Computed values

Compound; Space group; Case; Theory; Result; expt.
ScRhTe; P63mc; -; r2SCAN; volume per atom 20.5 Å^3/atom; -
Sb₇Te(401̄) slab; C2/m, no. 12; -; r2SCAN+rVV10; workfunction 4.44 eV; -
LaBiSe; P4/nmm; -; r2SCAN+rVV10; ΔHf -1.68 eV atom⁻¹; -
Ag₂CdGeO₄; I4̄2m, no. 121; -; r2SCAN; "mass density 6.43 g/cm3; energy above the convex hull of competing phases 64 meV atom⁻¹; cohesive energy Ec 3.76 eV atom⁻¹"; -
Th₅Y; P3̄m1, no. 164; -; r2SCAN; "mass density 10.70 g/cm3; energy above the convex hull of competing phases 7 meV atom⁻¹; cohesive energy Ec 5.63 eV atom⁻¹; density of states at the Fermi level 1.19 per eV per atom"; -
wurtzite AsIn; -; -; r2SCAN; calculated bandgap energy 0.14 eV; AsIn (wurtzite, P63mc): band gap = 0.48 eV (nanostructure, 10 K, polarized photocurrent spectroscopy)
OZr₃; R3̄c, no. 167; -; r2SCAN; "mass density 6.68 g/cm3; energy above the convex hull of competing phases -13 meV atom⁻¹; cohesive energy Ec 6.50 eV atom⁻¹; density of states at the Fermi level 0.34 per eV per atom"; -
Heusler HoPd₂Sn(110) slab; -; -; r2SCAN; workfunction 3.57 eV; -
RaSn₁₂Te₁₃; R3̄, no. 148; -; r2SCAN+rVV10; "mass density 6.41 g/cm3; energy above the convex hull of competing phases 26 meV atom⁻¹; cohesive energy Ec 3.30 eV atom⁻¹"; -
Co3CuAl4; Im-3m; (321) surface; r2SCAN; surface energy per unit area 2.22 J m⁻²; -
chalcopyrite CuGaTe2; I-42d; -; r2SCAN+rVV10; ΔHf -0.32 eV atom⁻¹; formation enthalpy = -168.2 kJ/mol
Cd₃InLiS₅; Pm, no. 6; -; HSE06+D3; "calculated direct gap Eg^dir 2.11 eV; calculated electronic band gap Eg with SOC included 2.10 eV; mass density 4.44 g/cm3; energy above the convex hull of competing phases 81 meV atom⁻¹"; -
BaRh₂Sn; P6₃/mmc, no. 194; -; r2SCAN; ΔHf -0.49 eV atom⁻¹; -
Ba₂Cd₂HNd₂; I4/mmm, no. 139; -; r2SCAN+rVV10; "mass density 5.79 g/cm3; energy above the convex hull of competing phases 62 meV atom⁻¹; density of states at the Fermi level 0.69 per eV per atom"; -
N₂O₅Ta₂Y₂; I4₁22, no. 98; -; r2SCAN; bulk elastic modulus 183 GPa; -
B₂Co₂U(001) slab; I4/mmm, no. 139; without spin polarization; PBEsol; surface energy per unit area 2.69 J m⁻²; -